Crystal  Space group  measured  Functional  Result
PbZrS3  Pnma  -  r2SCAN+rVV10  calculated Eg^dir 1.23 eV
mercury polonide (HgPo)  Pnnm  HgPo (Fm-3m): volume 30.52 Å³/atom (diffraction)  r2SCAN+rVV10  volume per atom 36 A^3/atom